Relaxed structures from a DFT study of P on O's site in Ga2O3 (C2/m)

They can include metastable forms and reference structures, such as a clean host or a free molecule. Learned potentials proposed many of the starting structures, and made any amorphous part.

A periodic cell (Ga32O47P, charge +5), relaxed in r2SCAN with forces of up to 0.17 eV/Å left:
80
Lattice="7.5168 1.5199 -5.6385 -6.1282 7.5993 -0.0024 4.7396 7.5993 5.6432" pbc="T T T"
O 3.468 6.017 -5.279
Ga 5.377 3.037 -4.621
Ga 5.308 6.045 -4.51
O 7.269 3.003 -4.307
O 1.165 7.582 -4.204
Ga 2.163 6.035 -3.971
Ga 2.168 9.114 -3.956
O 4.906 1.49 -3.635
O 5.034 4.492 -3.397
O 4.958 7.58 -3.373
O 8.71 7.705 -2.345
O 2.641 6.08 -2.206
O 2.66 9.114 -2.207
O 2.601 12.151 -2.245
O 2.626 3.11 -2.136
Ga -0.826 9.118 -1.896
Ga -0.746 6.132 -1.704
Ga 5.333 10.745 -1.702
Ga 5.481 4.521 -1.613
Ga 5.406 7.528 -1.628
O 0.303 4.587 -1.548
O 6.488 6.077 -1.371
O 6.414 12.186 -1.369
Ga 8.375 6.147 -1.299
O 0.251 7.676 -1.339
O 0.28 10.518 -1.28
O 6.407 9.179 -1.184
Ga 2.25 7.589 -1.111
Ga 2.245 10.641 -1.108
Ga 2.32 4.63 -0.964
Ga 2.321 1.588 -0.932
O 10.386 9.192 -0.49
O 4.016 13.815 -0.409
O 4.19 4.628 -0.275
O -1.988 6.023 -0.31
O 4.161 7.637 -0.265
O -1.861 9.15 -0.315
O 4.09 10.648 -0.336
P 7.136 9.249 0.202
O 2.08 6.135 0.316
O 7.927 7.919 0.332
O 2.009 9.119 0.273
O 7.994 10.487 0.29
O 2.033 12.137 0.339
O 2.098 3.087 0.39
O -4.037 7.63 0.376
Ga 0.192 9.107 0.571
Ga 4.157 15.319 0.822
Ga 3.844 12.256 0.946
Ga 3.784 9.121 1.004
Ga 4.055 6.137 1.091
Ga -2.231 7.557 1.11
Ga -2.231 10.731 1.149
O -0.288 4.517 1.281
O 6.045 9.227 1.294
O 5.708 12.281 1.337
O -0.348 7.598 1.442
Ga 0.673 6.065 1.521
O 6.018 6.072 1.495
O -0.361 10.568 1.498
Ga 0.71 3.015 1.63
Ga 0.705 12.01 1.666
Ga 7.54 7.019 1.955
O 3.286 13.881 2.127
O 3.584 4.671 2.247
O -2.615 9.122 2.201
O 3.887 10.633 2.228
O 3.565 7.684 2.295
Ga 5.929 10.792 2.395
O 1.306 12.106 3.426
Ga 1.605 8.084 3.5
O 1.294 15.234 3.614
Ga 4.374 7.676 3.989
Ga -2.039 12.237 3.988
O 5.186 9.308 4.144
Ga 3.923 10.702 4.127
O -0.97 13.681 4.332
Ga 0.78 10.616 4.519
Ga 0.9 13.628 4.708
O 2.594 10.535 5.33

A periodic cell (Ga32O47P, charge +4, atomic moments summing to 0.7 μB), relaxed in r2SCAN with forces of up to 0.21 eV/Å left:
80
Lattice="7.5168 1.5199 -5.6385 -6.1282 7.5993 -0.0024 4.7396 7.5993 5.6432" pbc="T T T"
O 3.451 6.01 -5.299
Ga 5.371 2.997 -4.59
Ga 5.282 5.994 -4.612
O 7.252 2.972 -4.295
O 1.164 7.596 -4.196
Ga 8.212 4.501 -3.975
Ga 2.186 6.103 -3.935
Ga 2.166 9.11 -3.892
O 4.909 1.47 -3.522
O 4.956 7.563 -3.481
O 4.899 4.466 -3.45
O 8.645 7.452 -2.385
O 2.84 6.193 -2.158
O 2.527 12.136 -2.209
O 2.658 3.091 -2.132
O 2.65 9.088 -2.131
Ga 4.751 7.099 -1.771
Ga 5.397 4.416 -1.652
Ga -0.746 6.066 -1.722
Ga -0.764 9.067 -1.722
Ga 5.405 10.597 -1.595
Ga 5.389 13.666 -1.615
O 0.342 4.598 -1.427
O 6.26 6.048 -1.422
O 0.261 7.572 -1.396
O 0.298 10.539 -1.413
O 6.407 12.141 -1.346
Ga 8.196 6.045 -1.138
Ga 2.239 4.59 -0.976
Ga 2.193 10.639 -1.048
Ga 2.284 1.571 -0.945
Ga 2.092 7.651 -0.943
P 7.313 9.231 -0.473
O 10.353 9.094 -0.405
O 3.976 13.795 -0.366
O 4.088 4.595 -0.306
O -2.008 6.048 -0.346
O -1.998 9.117 -0.316
O 4.07 10.672 -0.307
O 4.037 7.629 -0.163
O 7.768 7.852 0.237
O 1.98 12.222 0.318
O 2.061 3.05 0.408
O 1.99 6.102 0.352
O -4.081 7.6 0.383
O 1.993 9.149 0.38
O 7.911 10.455 0.389
Ga -2.216 7.59 1.045
Ga 3.861 12.215 1.047
Ga 4.064 15.19 1.036
Ga 3.866 6.07 1.133
Ga 3.837 9.179 1.105
Ga -2.236 10.665 1.117
O -0.36 4.432 1.266
O 5.812 9.168 1.327
O -0.337 7.593 1.431
O -0.358 10.747 1.353
O 5.797 12.271 1.43
Ga 0.528 5.986 1.498
O 5.755 6.127 1.476
Ga 0.535 9.196 1.512
Ga 0.683 12.225 1.661
Ga 6.726 7.611 1.825
Ga 6.655 10.74 1.881
O 3.594 10.69 2.231
O 3.456 13.75 2.16
O 3.514 4.576 2.266
O -2.515 9.076 2.272
O 3.426 7.623 2.471
O 1.172 9.26 3.26
O 1.247 12.198 3.408
O 1.171 15.236 3.516
Ga 1.81 7.584 3.634
Ga 4.029 10.684 4.02
Ga 4.414 7.612 4.152
O 5.158 9.235 4.227
O -1.003 13.585 4.339
Ga 0.798 10.709 4.491
Ga 0.892 13.661 4.641
O 2.627 10.496 5.261

A periodic cell (Ga32O47P, charge +7), relaxed in r2SCAN with forces of up to 0.14 eV/Å left:
80
Lattice="7.5168 1.5199 -5.6385 -6.1282 7.5993 -0.0024 4.7396 7.5993 5.6432" pbc="T T T"
O 3.467 6.08 -5.191
Ga 5.372 3.061 -4.64
O 7.257 2.976 -4.37
Ga 5.279 6.076 -4.442
O 1.159 7.595 -4.173
Ga 8.207 4.514 -4.017
Ga 2.136 6.058 -3.887
Ga 2.183 9.116 -3.943
O 4.872 1.503 -3.693
O 5.006 4.481 -3.42
O 4.973 7.617 -3.365
O 8.499 7.45 -2.441
O 2.547 12.101 -2.251
O 2.698 6.106 -2.157
O 2.676 9.094 -2.192
O 2.674 3.163 -2.131
Ga -0.836 9.112 -1.942
Ga -0.756 6.149 -1.715
Ga 5.311 10.744 -1.704
Ga 5.419 4.482 -1.623
O 0.313 4.621 -1.58
Ga 5.349 7.517 -1.608
O 6.393 6.039 -1.36
O 0.241 7.686 -1.355
O 6.406 12.185 -1.365
O 0.257 10.502 -1.285
Ga 8.262 5.983 -1.184
O 6.357 9.157 -1.248
Ga 2.217 7.597 -1.076
Ga 2.224 10.608 -1.115
Ga 2.384 1.665 -0.907
Ga 2.311 4.649 -0.939
O 10.484 9.105 -0.571
O 3.993 13.825 -0.421
O -1.972 6.059 -0.299
O -1.84 9.152 -0.326
O 4.072 10.67 -0.332
O 4.178 4.625 -0.242
O 4.158 7.659 -0.179
O 8.097 10.447 -0.022
P 7.167 9.253 0.08
O 7.945 7.911 0.238
O 2.051 6.156 0.343
O 1.981 9.133 0.294
O 2.02 12.168 0.35
O 2.103 3.125 0.417
O -4.034 7.665 0.373
Ga 0.143 9.163 0.534
Ga 4.157 15.266 0.875
Ga 3.751 9.174 0.988
Ga 3.857 12.249 0.953
Ga 4.107 6.119 1.055
Ga -2.23 7.606 1.131
O -0.348 4.446 1.16
Ga -2.238 10.785 1.205
O 6.169 9.293 1.252
O 5.733 12.285 1.335
Ga 0.517 6.038 1.369
O 6.02 6.117 1.523
O -0.333 7.655 1.473
O -0.36 10.601 1.532
Ga 0.704 12.047 1.717
Ga 7.519 7.125 1.921
O 3.261 13.904 2.128
O -2.636 9.166 2.2
O 3.899 10.632 2.226
O 3.586 4.75 2.289
O 3.541 7.712 2.406
Ga 5.958 10.797 2.41
Ga 2.094 7.254 3.498
O 1.301 12.114 3.478
O 1.221 15.293 3.598
Ga 4.635 7.729 4.04
Ga -2.028 12.241 4.026
O 5.241 9.413 4.134
Ga 3.915 10.761 4.138
O -0.92 13.664 4.372
Ga 0.69 10.809 4.735
Ga 0.953 13.691 4.71
O 2.529 10.447 5.232

A periodic cell (Ga64O95P, charge +5), relaxed in r2SCAN:
160
Lattice="0 -12.1589 0 10.8679 0 5.6456 -2.7772 -6.0795 11.2817" pbc="T T T"
O -0.237 -10.6 1.357
O -0.241 -1.455 1.387
Ga 0.731 -9.047 1.645
Ga 0.607 -5.997 1.633
Ga 0.796 -12.097 1.693
Ga 0.719 -3.002 1.671
O 3.507 -10.653 2.164
O 3.536 -7.623 2.213
O 3.525 -4.573 2.242
O 3.54 -1.5 2.178
O 1.159 -9.081 3.436
O 1.105 -5.989 3.401
O 1.202 -2.975 3.438
O 1.184 -12.124 3.481
Ga 3.858 -10.532 3.911
Ga 3.921 -1.586 3.929
Ga 4.035 -7.561 3.965
Ga 4.036 -4.557 3.994
O 5.025 -9.135 4.211
O 5.046 -3.003 4.227
O 5.048 -6.065 4.285
O 4.975 -12.121 4.376
Ga 6.942 -3.044 4.412
Ga 0.776 -7.522 4.523
Ga 0.723 -13.657 4.593
Ga 0.719 -10.593 4.586
Ga 6.942 -6.041 4.595
Ga 0.784 -4.483 4.588
Ga 6.843 -8.969 4.717
O 8.983 -12.125 5.1
O 8.699 -9.279 5.194
O 2.662 -7.548 5.228
O 2.714 -13.635 5.307
O 2.662 -10.634 5.304
O 8.793 -6.06 5.313
O 2.721 -4.496 5.304
O 8.736 -2.895 5.27
P 5.746 -12.03 5.734
O 6.623 -10.799 5.727
O 6.555 -13.342 5.933
O 0.569 -12.131 6.008
O 0.617 -9.133 5.999
O 6.767 -7.581 6.045
O 0.63 -6.024 5.954
O 6.746 -4.496 5.964
O 0.646 -2.986 5.98
Ga 8.846 -1.37 6.527
Ga 2.383 -12.186 6.618
Ga 2.477 -9.002 6.574
Ga 8.771 -10.57 6.669
Ga 2.502 -6.029 6.664
Ga 8.579 -4.504 6.666
Ga 2.611 -3.004 6.696
Ga 8.626 -7.499 6.781
O 4.696 -12.044 6.854
O 4.4 -9.063 6.883
O -1.713 -10.62 7.017
O 10.522 -7.563 7.011
O 4.407 -6.137 7.003
O -1.702 -4.56 7.032
O 10.457 -4.445 7.033
O 4.603 -3.019 7.031
O -1.705 -7.576 7.055
Ga -0.688 -15.194 7.293
Ga -0.784 -12.164 7.323
Ga -0.717 -9.108 7.317
Ga -0.67 -6.068 7.28
Ga 5.399 -4.663 7.305
Ga 5.427 -7.625 7.352
Ga 6.087 -14.224 7.576
O 8.288 -12.104 7.701
O 2.273 -13.634 7.828
O 8.281 -9.096 7.799
O 2.109 -7.568 7.806
O 2.216 -4.514 7.836
O 7.97 -2.792 7.767
O 2.551 -10.679 7.866
O 8.23 -5.977 7.882
Ga 4.515 -10.506 7.972
O -0.154 -15.146 9.048
O -0.215 -12.144 9.07
O 5.874 -10.617 9.132
O -0.14 -9.181 9.064
O 5.927 -7.6 9.101
O -0.279 -6.075 9.076
O 5.917 -4.534 9.079
O 5.915 -13.657 9.235
Ga 8.695 -12.104 9.544
Ga 2.662 -13.658 9.627
Ga 8.738 -9.067 9.599
Ga 2.641 -7.594 9.559
Ga 2.672 -4.552 9.611
Ga 8.662 -2.958 9.592
Ga 8.747 -6.001 9.658
O 9.703 -13.627 9.803
Ga 2.53 -10.643 9.777
O 9.715 -10.606 9.842
O 3.653 -9.153 9.791
O 9.71 -4.444 9.848
O -2.384 -16.602 9.922
O 3.632 -15.182 9.942
O 3.659 -12.106 9.869
O -2.389 -7.712 9.949
O 9.732 -7.543 9.892
O 3.647 -6.091 9.883
Ga -0.493 -16.653 10.211
Ga -0.584 -13.666 10.229
Ga -0.642 -10.655 10.245
Ga -0.488 -7.647 10.213
Ga 5.548 -6.062 10.24
Ga 5.55 -12.135 10.346
Ga 5.585 -9.089 10.314
Ga 5.494 -15.213 10.355
O 1.335 -16.702 10.913
O 1.323 -13.647 10.933
O 7.435 -12.126 10.928
O 7.447 -9.099 10.944
O 1.339 -7.625 10.903
O 7.405 -15.191 10.957
O 1.227 -10.668 10.993
O 7.431 -6.069 11.001
O -0.718 -15.156 11.623
O -0.807 -12.15 11.64
O -0.748 -9.134 11.641
O 5.372 -7.586 11.638
O -0.732 -6.074 11.602
O 5.366 -4.587 11.645
O 5.353 -13.66 11.696
O 5.374 -10.616 11.669
Ga 1.158 -15.184 12.299
Ga 7.27 -10.634 12.346
Ga 7.274 -7.607 12.331
Ga 1.123 -6.077 12.256
Ga 7.278 -4.535 12.318
Ga 7.246 -13.68 12.35
Ga 1.081 -12.183 12.363
Ga 1.087 -9.152 12.354
O 9.145 -13.698 12.638
O 2.997 -9.195 12.589
O 2.982 -6.093 12.625
O 3.053 -15.253 12.732
O 3.013 -12.193 12.665
Ga 3.926 -7.649 12.798
Ga 4.021 -10.69 12.928
Ga 4.049 -16.771 13.01
Ga 4.014 -13.707 12.981
O 6.845 -15.227 13.498
O 6.898 -12.158 13.492
O 6.895 -9.101 13.49
O 6.89 -6.077 13.651
O 4.518 -7.623 14.564
O 4.561 -10.654 14.682
Ga 5.182 -5.867 14.747
O 4.509 -13.682 14.754
Ga 7.357 -15.182 15.249
Ga 7.358 -9.127 15.247
Ga 7.348 -12.169 15.267
Ga 7.82 -6.078 15.302
O 8.35 -13.679 15.558
O 8.323 -10.642 15.584

A periodic cell (Ga64O95P, charge +4, atomic moments summing to 0.7 μB), relaxed in r2SCAN:
160
Lattice="0 -12.1589 0 10.8679 0 5.6456 -2.7772 -6.0795 11.2817" pbc="T T T"
O -0.235 -10.639 1.401
O -0.337 -7.593 1.397
O -0.194 -1.511 1.431
O -0.314 -4.488 1.45
Ga 0.794 -12.135 1.731
Ga 0.712 -9.084 1.688
Ga 0.658 -6.054 1.675
Ga 0.792 -3.036 1.703
O 3.59 -1.538 2.134
O 3.544 -4.582 2.238
O 3.624 -10.69 2.276
O 3.536 -7.604 2.256
O 1.204 -12.163 3.513
O 1.178 -9.102 3.46
O 1.135 -6.048 3.452
O 1.433 -2.934 3.481
Ga 3.353 -2.065 3.813
Ga 4.043 -10.712 4.047
Ga 4.03 -7.669 4.013
Ga 4.055 -4.7 4.003
O 4.896 -3.056 4.232
O 5.075 -9.18 4.279
O 5.067 -6.172 4.312
Ga 6.965 -9.031 4.523
Ga 6.829 -3.063 4.53
Ga 0.786 -10.608 4.612
Ga 0.8 -7.583 4.599
Ga 6.963 -6.064 4.621
Ga 0.821 -4.561 4.642
Ga 0.698 -13.621 4.721
O 9.019 -12.167 5.242
P 5.963 -12.062 5.177
O 2.702 -10.649 5.317
O 8.758 -9.24 5.287
O 2.692 -7.6 5.305
O 8.815 -6.037 5.342
O 2.701 -4.568 5.31
O 8.721 -2.892 5.285
O 2.649 -13.651 5.378
O 6.376 -1.276 5.901
O 0.597 -12.128 6.044
O 6.55 -10.835 6.039
O 0.624 -9.116 6.008
O 6.796 -7.615 6.003
O 0.635 -6.07 6.005
O 6.744 -4.486 5.988
O 0.608 -3.034 6.011
Ga 2.458 -12.123 6.728
Ga 8.773 -10.632 6.713
Ga 2.495 -9.083 6.703
Ga 2.531 -6.071 6.697
Ga 8.635 -4.524 6.727
Ga 8.83 -1.511 6.706
Ga 8.633 -7.565 6.766
Ga 2.482 -3.039 6.754
O 4.436 -12.108 6.929
O -1.691 -13.682 7.014
O -1.705 -10.614 7.032
O 4.426 -9.056 7.015
O 4.441 -6.063 7.048
O 4.395 -3.066 7.041
O -1.715 -7.569 7.098
O -1.72 -4.576 7.094
Ga -0.745 -12.144 7.348
Ga -0.705 -9.104 7.331
Ga 5.461 -7.562 7.322
Ga -0.662 -6.072 7.325
Ga 5.441 -4.552 7.332
Ga -0.721 -15.203 7.354
Ga 5.236 -13.694 7.473
Ga 5.282 -10.559 7.511
O 8.315 -12.165 7.769
O 8.266 -9.148 7.837
O 8.251 -2.969 7.822
O 2.218 -13.65 7.886
O 2.222 -10.607 7.871
O 2.14 -7.571 7.855
O 8.267 -6.035 7.902
O 2.126 -4.565 7.872
O -0.158 -15.162 9.099
O 5.938 -13.651 9.12
O -0.243 -12.156 9.102
O -0.162 -9.149 9.084
O 5.956 -7.587 9.092
O -0.274 -6.068 9.12
O 5.952 -4.537 9.093
O 5.971 -10.634 9.153
Ga 8.731 -12.14 9.597
Ga 8.756 -9.109 9.629
Ga 2.684 -7.586 9.596
Ga 2.666 -4.545 9.622
Ga 8.727 -3.022 9.612
Ga 2.628 -13.661 9.682
Ga 2.644 -10.624 9.66
Ga 8.783 -6.044 9.681
O 3.659 -15.18 9.917
O 9.743 -13.666 9.858
O 3.675 -12.144 9.869
O 9.752 -10.637 9.876
O 3.681 -9.11 9.896
O 9.748 -7.588 9.931
O 3.663 -6.063 9.947
O 9.783 -4.503 9.915
O -2.382 -16.604 9.965
O -2.383 -7.705 9.977
Ga -0.602 -10.647 10.246
Ga -0.478 -7.642 10.244
Ga 5.579 -6.064 10.229
Ga -0.486 -16.666 10.269
Ga 5.563 -15.189 10.264
Ga -0.589 -13.661 10.265
Ga 5.553 -12.149 10.327
Ga 5.578 -9.093 10.28
O 7.447 -12.156 10.948
O 1.305 -10.669 10.937
O 1.367 -7.594 10.925
O 1.36 -16.707 10.972
O 7.435 -15.193 10.95
O 1.295 -13.656 10.965
O 7.445 -9.097 10.963
O 7.454 -6.059 11.039
O -0.703 -9.145 11.644
O 5.396 -7.569 11.641
O 5.394 -4.562 11.635
O -0.717 -15.188 11.682
O 5.389 -13.676 11.66
O -0.776 -12.155 11.661
O 5.394 -10.63 11.669
O -0.713 -6.065 11.653
Ga 1.158 -9.187 12.277
Ga 1.153 -6.074 12.314
Ga 7.268 -4.52 12.344
Ga 1.118 -15.177 12.381
Ga 7.276 -13.664 12.356
Ga 1.113 -12.176 12.352
Ga 7.274 -10.63 12.364
Ga 7.273 -7.616 12.351
O 3.026 -9.193 12.606
O 3.01 -15.127 12.654
O 3.033 -12.161 12.659
O 3.041 -6.073 12.741
Ga 3.962 -16.65 12.791
Ga 3.949 -7.66 12.786
Ga 4.055 -13.646 12.954
Ga 4.054 -10.672 12.951
O 6.915 -15.194 13.508
O 6.908 -12.15 13.513
O 6.902 -9.102 13.516
O 6.801 -6.08 13.742
O 4.57 -16.568 14.551
O 4.51 -7.736 14.557
O 4.589 -13.628 14.712
O 4.494 -10.64 14.729
Ga 5.211 -6.086 14.941
Ga 7.364 -15.181 15.282
Ga 7.369 -12.152 15.29
Ga 7.344 -9.12 15.29
Ga 7.819 -6.076 15.368
O 8.355 -13.676 15.593
O 8.341 -10.624 15.609

A periodic cell (Ga64O95P, charge +7), relaxed in r2SCAN:
160
Lattice="0 -12.1589 0 10.8679 0 5.6456 -2.7772 -6.0795 11.2817" pbc="T T T"
O -0.299 -7.651 1.442
O -0.343 -10.68 1.474
O -0.295 -4.559 1.452
O -0.194 -1.529 1.478
Ga 0.749 -12.124 1.627
Ga 0.726 -9.156 1.698
Ga 0.697 -6.116 1.673
Ga 0.758 -3.096 1.663
O 3.556 -10.704 2.165
O 3.546 -7.621 2.223
O 3.511 -4.534 2.222
O 3.733 -1.525 2.155
O 1.282 -12.29 3.478
O 1.368 -9.271 3.479
O 1.199 -6.063 3.455
O 1.272 -2.821 3.527
Ga 2.61 -1.458 3.483
Ga 3.511 -10.223 3.86
Ga 4.058 -7.53 3.99
Ga 3.926 -4.623 3.967
O -1.042 -7.647 4.236
O 4.924 -9.142 4.275
O 5.035 -6.026 4.303
O 5.081 -3.103 4.34
Ga 7.197 -3.196 4.381
Ga 7.195 -12.106 4.468
Ga 6.867 -9.13 4.592
Ga 0.841 -7.615 4.606
Ga 6.96 -6.134 4.597
Ga 0.719 -10.675 4.73
Ga 0.755 -4.624 4.657
Ga 0.256 -13.718 4.843
O 3.494 -13.539 5.173
O 8.877 -2.982 5.25
O 8.876 -12.253 5.332
O 8.794 -9.158 5.287
O 2.696 -7.582 5.3
O 8.837 -6.095 5.315
O 2.645 -4.431 5.317
O 2.664 -10.742 5.376
P 4.763 -2.193 5.528
O 6.105 -1.446 5.801
O 6.741 -10.715 5.932
O 6.809 -4.503 5.929
O 0.641 -12.253 6.005
O 0.628 -9.149 6.003
O 6.752 -7.611 5.998
O 0.646 -6.074 6.007
O 0.555 -3.028 6.032
Ga 8.652 -10.6 6.632
Ga 8.649 -7.628 6.713
Ga 2.531 -6.117 6.728
Ga 8.677 -4.63 6.692
Ga 8.917 -1.613 6.653
Ga 2.482 -9.079 6.761
O 4.44 -2.979 6.811
O -1.661 -13.677 6.879
Ga 2.65 -12.067 6.853
Ga 2.302 -3.172 6.875
O -1.667 -10.649 6.979
O 4.386 -8.978 7
O -1.694 -7.611 7.034
O 4.443 -5.963 7.012
O -1.707 -4.618 7.008
O 4.56 -12.032 7.1
Ga 5.423 -10.407 7.297
Ga -0.714 -9.124 7.34
Ga 5.431 -7.49 7.319
Ga -0.68 -6.11 7.334
Ga 5.56 -4.531 7.317
Ga -0.852 -15.232 7.398
Ga -0.731 -12.164 7.377
Ga 6.12 -12.914 7.641
O 7.98 -12.332 7.738
O 8.205 -3.03 7.726
O 2.258 -13.687 7.76
O 8.256 -9.176 7.848
O 2.14 -10.606 7.899
O 2.131 -7.585 7.88
O 8.283 -6.101 7.869
O 2.123 -4.645 7.921
O 5.985 -10.685 9.043
O -0.196 -15.206 9.088
O -0.18 -12.19 9.101
O -0.219 -9.149 9.099
O 5.942 -7.597 9.069
O -0.222 -6.089 9.101
O 5.966 -4.514 9.073
O 5.96 -13.678 9.215
Ga 8.562 -3.126 9.539
Ga 2.642 -13.693 9.623
Ga 8.554 -12.131 9.575
Ga 8.774 -9.145 9.623
Ga 2.703 -7.618 9.625
Ga 8.807 -6.113 9.641
O 9.52 -13.692 9.691
Ga 2.651 -10.633 9.676
Ga 2.679 -4.603 9.682
O 3.657 -15.213 9.798
O 9.75 -10.739 9.805
O 9.765 -4.513 9.846
O 3.63 -12.173 9.877
O 3.69 -9.141 9.907
O 3.693 -6.099 9.916
O -2.443 -7.614 9.988
Ga -0.561 -16.731 10.246
Ga 5.599 -9.124 10.228
Ga -0.523 -7.619 10.239
Ga 5.594 -6.093 10.233
Ga 5.517 -15.216 10.301
Ga -0.587 -13.696 10.269
Ga -0.56 -10.668 10.253
Ga 5.483 -12.155 10.372
O 1.331 -16.735 10.94
O 1.308 -13.705 10.92
O 7.462 -9.137 10.935
O 1.362 -7.625 10.917
O 7.464 -6.093 10.937
O 7.405 -15.23 10.962
O 7.389 -12.145 10.974
O 1.319 -10.658 10.964
O 5.381 -10.639 11.621
O 5.406 -7.62 11.634
O -0.702 -6.101 11.647
O 5.379 -4.579 11.619
O -0.745 -15.233 11.654
O 5.35 -13.697 11.684
O -0.75 -12.18 11.654
O -0.702 -9.124 11.668
Ga 1.218 -6.09 12.244
Ga 1.149 -15.194 12.287
Ga 1.117 -12.179 12.338
Ga 1.205 -9.153 12.281
Ga 7.275 -7.611 12.327
Ga 7.255 -4.59 12.34
Ga 7.247 -13.692 12.353
Ga 7.276 -10.646 12.353
O 3.033 -15.224 12.623
O 3.014 -12.186 12.658
O 3.072 -9.157 12.724
O 3.067 -6.098 12.705
Ga 4.036 -16.725 12.886
Ga 4.039 -10.697 12.884
Ga 4.053 -7.62 12.898
Ga 4.003 -13.705 12.965
O 6.948 -15.222 13.502
O 6.941 -12.173 13.503
O 6.902 -9.128 13.505
O 6.861 -6.102 13.52
O 4.598 -10.768 14.637
O 4.456 -16.709 14.683
O 4.467 -13.724 14.736
O 4.427 -7.609 14.749
Ga 7.509 -9.134 15.222
Ga 7.5 -6.1 15.226
Ga 7.378 -15.211 15.282
Ga 7.394 -12.18 15.274
O 8.383 -16.721 15.625
O 8.388 -13.701 15.556
O 8.401 -10.673 15.602

A periodic cell (Ga64O95P, charge +6, atomic moments summing to 0.7 μB), relaxed in r2SCAN with forces of up to 0.11 eV/Å left:
160
Lattice="0 -12.1589 0 10.8679 0 5.6456 -2.7772 -6.0795 11.2817" pbc="T T T"
O -0.251 -10.628 1.332
O -0.229 -1.484 1.363
Ga 0.705 -9.081 1.643
Ga 0.618 -6.031 1.624
Ga 0.775 -12.12 1.69
Ga 0.731 -3.029 1.659
O 3.477 -10.658 2.18
O 3.497 -7.59 2.238
O 3.542 -4.575 2.231
O 3.536 -1.529 2.205
O 1.157 -9.107 3.427
O 1.1 -6.022 3.395
O 1.195 -2.997 3.429
O 1.175 -12.149 3.473
Ga 3.871 -10.538 3.922
Ga 3.949 -1.596 3.949
Ga 4.046 -7.565 3.977
Ga 4.059 -4.567 3.975
O 5.031 -9.137 4.212
O 5.067 -3.016 4.235
O 5.064 -6.074 4.292
O 4.987 -12.122 4.382
Ga 6.963 -3.073 4.408
Ga 0.771 -7.555 4.521
Ga 0.711 -13.677 4.577
Ga 0.73 -10.615 4.582
Ga 6.964 -6.063 4.571
Ga 0.784 -4.509 4.565
Ga 6.853 -8.987 4.692
O 8.983 -12.154 5.125
O 8.705 -9.294 5.184
O 2.666 -7.571 5.231
O 2.718 -13.644 5.302
O 2.656 -10.651 5.301
O 8.809 -6.08 5.302
O 2.727 -4.516 5.263
O 8.751 -2.905 5.255
P 5.749 -12.031 5.747
O 6.631 -10.801 5.75
O 6.556 -13.347 5.932
O 0.624 -6.049 5.937
O 6.77 -4.514 5.944
O 0.575 -12.15 6.007
O 0.618 -9.132 5.999
O 6.773 -7.595 6.028
O 0.644 -2.994 5.963
Ga 8.849 -1.403 6.546
Ga 2.385 -12.206 6.628
Ga 2.471 -9.026 6.594
Ga 2.508 -6.068 6.594
Ga 2.609 -3.001 6.628
Ga 8.748 -10.601 6.663
Ga 8.601 -4.54 6.654
Ga 8.63 -7.53 6.764
O 4.691 -12.049 6.858
O 4.397 -9.089 6.878
O -1.709 -13.714 7.012
O -1.712 -10.618 7.02
O 10.525 -7.589 6.989
O 4.397 -6.151 7.024
O 10.473 -4.472 7.018
O 4.595 -3.046 7.031
O -1.706 -7.559 7.084
O -1.694 -4.566 7.051
Ga -0.663 -15.204 7.306
Ga -0.779 -12.166 7.317
Ga -0.718 -9.104 7.315
Ga 5.429 -7.65 7.319
Ga -0.645 -6.063 7.298
Ga 5.415 -4.683 7.254
Ga 6.09 -14.248 7.549
O 8.287 -12.131 7.709
O 2.156 -4.527 7.721
O 2.306 -13.673 7.837
O 8.279 -9.119 7.79
O 2.141 -7.562 7.821
O 7.972 -2.816 7.756
O 2.54 -10.691 7.86
O 8.238 -6.007 7.873
Ga 4.513 -10.517 7.989
O 5.945 -4.544 9.026
O -0.094 -15.186 9.067
O -0.191 -12.146 9.06
O 5.886 -10.636 9.133
O -0.119 -9.178 9.059
O 5.904 -7.615 9.079
O -0.172 -6.058 9.088
O 5.89 -13.668 9.204
Ga 2.553 -4.564 9.444
Ga 8.695 -12.122 9.549
Ga 2.672 -13.688 9.643
Ga 8.739 -9.094 9.588
Ga 2.66 -7.588 9.578
Ga 8.771 -6.028 9.648
Ga 8.677 -2.985 9.576
O 9.699 -13.648 9.793
O 3.66 -12.122 9.847
Ga 2.519 -10.66 9.763
O 9.72 -10.627 9.844
O 3.657 -9.166 9.774
O 9.716 -4.466 9.839
O -2.378 -16.621 9.896
O -2.364 -7.695 9.91
O 9.73 -7.575 9.893
O 3.603 -15.281 10.023
O 3.614 -6.017 9.993
Ga -0.503 -16.672 10.242
Ga -0.566 -13.667 10.213
Ga -0.634 -10.659 10.236
Ga -0.466 -7.646 10.203
Ga 5.606 -6.074 10.176
Ga 5.559 -15.219 10.289
Ga 5.551 -12.147 10.345
Ga 5.588 -9.108 10.31
O 7.42 -15.214 10.946
O 1.321 -13.659 10.938
O 7.434 -12.149 10.932
O 7.448 -9.098 10.938
O 1.364 -7.622 10.932
O 1.462 -16.728 10.982
O 1.234 -10.671 10.993
O 7.443 -6.068 11.001
O -0.72 -15.19 11.621
O -0.798 -12.159 11.628
O -0.735 -9.13 11.628
O 5.37 -7.577 11.608
O -0.724 -6.066 11.603
O 5.363 -4.598 11.567
O 5.354 -13.696 11.671
O 5.38 -10.626 11.666
Ga 3.579 -16.734 11.96
Ga 1.098 -9.16 12.348
Ga 7.281 -7.612 12.315
Ga 1.084 -6.117 12.328
Ga 7.282 -4.534 12.332
Ga 1.09 -15.141 12.359
Ga 7.257 -13.688 12.353
Ga 1.092 -12.178 12.358
Ga 7.271 -10.64 12.352
O 3.009 -9.197 12.581
O 3.025 -12.219 12.652
O 2.981 -15.232 12.769
Ga 3.948 -7.659 12.786
O 2.981 -6.091 12.77
Ga 4.02 -10.707 12.917
Ga 4.036 -13.736 12.976
O 6.843 -15.23 13.489
O 6.902 -12.168 13.491
O 6.892 -9.092 13.483
O 6.818 -6.046 13.655
O 4.518 -7.645 14.552
O 4.524 -13.7 14.742
O 4.569 -10.672 14.665
Ga 5.163 -5.912 14.759
Ga 7.363 -15.194 15.242
Ga 7.379 -9.122 15.238
Ga 7.37 -12.18 15.261
Ga 7.781 -6.081 15.313
O 8.373 -13.697 15.543
O 8.337 -10.643 15.566
